Calculated properties

| crystal | space group | case | method | remark | highest Γ-point phonon frequency [cm-1] | measured |
|---|---|---|---|---|---|---|
| LuScGe2O7 | C2, monoclinic | - | DFT (PBEsol) | without LO-TO splitting | 910 | - |
| CaMgZn2In | I-4m2, tetragonal | - | r2SCAN meta-GGA | without LO-TO splitting | 234 | - |
| PbMgC2O6 | R-3, rhombohedral | at the lattice parameters of BaMgC2O6 | r2SCAN meta-GGA | without LO-TO splitting | 1412 | - |
| InSb-IV | Cmcm | +2.4% uniaxial strain along [100] | PET-OMat-S (machine-learned potential) | doubtful: it relaxed to a cell whose proportions differ from the given one's by over 8%; without LO-TO splitting | 145 | unstrained InSb (F-43m): highest zone-centre phonon = 179.5 cm⁻¹ (300 K, THz-TDS and far-FTIR reflectivity) |